Simulation summary

When GaSe2 (P1) is calculated with r2SCAN+rVV10 and r2SCAN, the strongest Raman line is 234 cm-1, the strongest Raman line percent of area is 27, the strongest Raman line efficiency is 22000 ×10⁻⁹ per cm per sr, the total Raman efficiency is 84000 ×10⁻⁹ per cm per sr and the mean electronic permittivity is 8.57. We ran r2SCAN+rVV10 and r2SCAN on AgInGeSe4 (I-4) and found that its strongest Raman line is 172 cm-1, its strongest Raman line percent of area is 30, its strongest Raman line efficiency is 6500 ×10⁻⁹ per cm per sr, its total Raman efficiency is 21000 ×10⁻⁹ per cm per sr and its mean electronic permittivity is 7.88. When Heusler Ru2MnSi (#225) is calculated with r2SCAN, the strongest Raman line is 219 cm-1. We ran r2SCAN on BaGa2O4 (Cmc21) and found that its strongest Raman line is 484 cm-1, its strongest Raman line percent of area is 13, its strongest Raman line efficiency is 28 ×10⁻⁹ per cm per sr, its total Raman efficiency is 210 ×10⁻⁹ per cm per sr and its mean electronic permittivity is 3.29. We ran r2SCAN on NaBrO3 (#198) and found that its strongest Raman line is 803 cm-1, its strongest Raman line percent of area is 41, its strongest Raman line efficiency is 400 ×10⁻⁹ per cm per sr, its total Raman efficiency is 990 ×10⁻⁹ per cm per sr and its mean electronic permittivity is 2.67. We ran r2SCAN on SrPbSiO4 (#19) and found that its strongest Raman line is 236 cm-1, its strongest Raman line percent of area is 23, its strongest Raman line efficiency is 180 ×10⁻⁹ per cm per sr, its total Raman efficiency is 760 ×10⁻⁹ per cm per sr and its mean electronic permittivity is 3.86. We ran r2SCAN on Ba4In6O13 (#45) and found that its strongest Raman line is 616 cm-1, its strongest Raman line percent of area is 39, its strongest Raman line efficiency is 390 ×10⁻⁹ per cm per sr, its total Raman efficiency is 1000 ×10⁻⁹ per cm per sr and its mean electronic permittivity is 4.34. We ran r2SCAN+rVV10 and r2SCAN on Ge3Sb2O9 (#176) and found that its strongest Raman line is 189 cm-1, its strongest Raman line percent of area is 22, its strongest Raman line efficiency is 320 ×10⁻⁹ per cm per sr, its total Raman efficiency is 1400 ×10⁻⁹ per cm per sr and its mean electronic permittivity is 3.55. We ran r2SCAN+rVV10 and r2SCAN on α-SnS (Pnma) and found that its strongest Raman line is 205 cm-1, its strongest Raman line percent of area is 57, its strongest Raman line efficiency is 42000 ×10⁻⁹ per cm per sr, its total Raman efficiency is 74000 ×10⁻⁹ per cm per sr and its mean electronic permittivity is 12.46. When it is measured, the electronic permittivity is 14 (single crystal, along c, 300 K, oscillator fit to polarised far-infrared reflectivity). When L21 ScAu2In is calculated with r2SCAN, the strongest Raman line is 68 cm-1. We ran r2SCAN on orthorhombic LiGaS2 and found that its strongest Raman line is 278 cm-1, its strongest Raman line percent of area is 53, its strongest Raman line efficiency is 400 ×10⁻⁹ per cm per sr, its total Raman efficiency is 760 ×10⁻⁹ per cm per sr and its mean electronic permittivity is 4.54. We ran r2SCAN on RbLiMoO4 (#9) and found that its strongest Raman line is 931 cm-1, its strongest Raman line percent of area is 37, its strongest Raman line efficiency is 100 ×10⁻⁹ per cm per sr, its total Raman efficiency is 280 ×10⁻⁹ per cm per sr and its mean electronic permittivity is 2.53. When hcp Zn (P63/mmc) is calculated with r2SCAN, the strongest Raman line is 80 cm-1. When C15 TaV2 (Fd-3m) is calculated with r2SCAN, the strongest Raman line is 155 cm-1. We ran r2SCAN on Zn2SiSe4 (#121) and found that its strongest Raman line is 139 cm-1, its strongest Raman line percent of area is 43, its strongest Raman line efficiency is 840 ×10⁻⁹ per cm per sr, its total Raman efficiency is 1900 ×10⁻⁹ per cm per sr and its mean electronic permittivity is 6.12. We ran r2SCAN on KBPO4F (#9) and found that its strongest Raman line is 587 cm-1, its strongest Raman line percent of area is 21, its strongest Raman line efficiency is 14 ×10⁻⁹ per cm per sr, its total Raman efficiency is 68 ×10⁻⁹ per cm per sr and its mean electronic permittivity is 2.24. We ran r2SCAN on Sc2Ti2O7 (#12) and found that its strongest Raman line is 334 cm-1, its strongest Raman line percent of area is 16, its strongest Raman line efficiency is 170 ×10⁻⁹ per cm per sr, its total Raman efficiency is 1000 ×10⁻⁹ per cm per sr and its mean electronic permittivity is 4.28. We ran r2SCAN on CaV2O6 (C2/c) and found that its strongest Raman line is 986 cm-1, its strongest Raman line percent of area is 33, its strongest Raman line efficiency is 280 ×10⁻⁹ per cm per sr, its total Raman efficiency is 850 ×10⁻⁹ per cm per sr and its mean electronic permittivity is 3.33. We ran r2SCAN on C15 LaIr2 and found that its strongest Raman line is 128 cm-1. We ran r2SCAN+rVV10 and r2SCAN on BaAg2SiTe3S (#8) and found that its strongest Raman line is 222 cm-1, its strongest Raman line percent of area is 46, its strongest Raman line efficiency is 3000 ×10⁻⁹ per cm per sr, its total Raman efficiency is 6500 ×10⁻⁹ per cm per sr and its mean electronic permittivity is 7.54. When Zr2FeNiSb2 (#160) is calculated with r2SCAN, the strongest Raman line is 208 cm-1, the strongest Raman line percent of area is 24, the strongest Raman line efficiency is 4200 ×10⁻⁹ per cm per sr, the total Raman efficiency is 18000 ×10⁻⁹ per cm per sr and the mean electronic permittivity is 19.01. When Y3ScO6 (#206) is calculated with r2SCAN, the strongest Raman line is 381 cm-1, the strongest Raman line percent of area is 38, the strongest Raman line efficiency is 100 ×10⁻⁹ per cm per sr, the total Raman efficiency is 270 ×10⁻⁹ per cm per sr and the mean electronic permittivity is 3.89. When ZnBeSi2N4 (#82) is calculated with r2SCAN, the strongest Raman line is 625 cm-1, the strongest Raman line percent of area is 66, the strongest Raman line efficiency is 87 ×10⁻⁹ per cm per sr, the total Raman efficiency is 130 ×10⁻⁹ per cm per sr and the mean electronic permittivity is 4.61. When yavapaiite-type BaGe(PO4)2 (#12) is calculated with r2SCAN, the strongest Raman line is 388 cm-1, the strongest Raman line percent of area is 43, the strongest Raman line efficiency is 76 ×10⁻⁹ per cm per sr, the total Raman efficiency is 180 ×10⁻⁹ per cm per sr and the mean electronic permittivity is 2.82. We ran r2SCAN on LiZn(CO3)(OH) (#31) and found that its strongest Raman line is 3463 cm-1, its strongest Raman line percent of area is 26, its strongest Raman line efficiency is 45 ×10⁻⁹ per cm per sr, its total Raman efficiency is 170 ×10⁻⁹ per cm per sr and its mean electronic permittivity is 2.50. We ran r2SCAN on AuSiP (#160) and found that its strongest Raman line is 558 cm-1, its strongest Raman line percent of area is 31, its strongest Raman line efficiency is 580 ×10⁻⁹ per cm per sr, its total Raman efficiency is 1900 ×10⁻⁹ per cm per sr and its mean electronic permittivity is 12.14. We ran r2SCAN on BaSrSiO4 (#19) and found that its strongest Raman line is 833 cm-1, its strongest Raman line percent of area is 30, its strongest Raman line efficiency is 37 ×10⁻⁹ per cm per sr, its total Raman efficiency is 120 ×10⁻⁹ per cm per sr and its mean electronic permittivity is 3.24. We ran r2SCAN on Ca5Zr3F22 (P21212) and found that its strongest Raman line is 548 cm-1, its strongest Raman line percent of area is 30, its strongest Raman line efficiency is 22 ×10⁻⁹ per cm per sr, its total Raman efficiency is 72 ×10⁻⁹ per cm per sr and its mean electronic permittivity is 2.47. We ran r2SCAN on Li3SbS3 (#33) and found that its strongest Raman line is 339 cm-1, its strongest Raman line percent of area is 16, its strongest Raman line efficiency is 790 ×10⁻⁹ per cm per sr, its total Raman efficiency is 5100 ×10⁻⁹ per cm per sr and its mean electronic permittivity is 5.03. When monoclinic Cu2SiS3 (Cc) is calculated with r2SCAN, the strongest Raman line is 351 cm-1, the strongest Raman line percent of area is 23, the strongest Raman line efficiency is 2900 ×10⁻⁹ per cm per sr, the total Raman efficiency is 13000 ×10⁻⁹ per cm per sr and the mean electronic permittivity is 7.89. When HgZn3Te4 (#31) is calculated with r2SCAN+rVV10 and r2SCAN, the strongest Raman line is 127 cm-1, the strongest Raman line percent of area is 28, the strongest Raman line efficiency is 610 ×10⁻⁹ per cm per sr, the total Raman efficiency is 2200 ×10⁻⁹ per cm per sr and the mean electronic permittivity is 8.55. When BaBi2Ga2O7 (C2) is calculated with r2SCAN, the strongest Raman line is 558 cm-1, the strongest Raman line percent of area is 23, the strongest Raman line efficiency is 200 ×10⁻⁹ per cm per sr, the total Raman efficiency is 880 ×10⁻⁹ per cm per sr and the mean electronic permittivity is 3.70.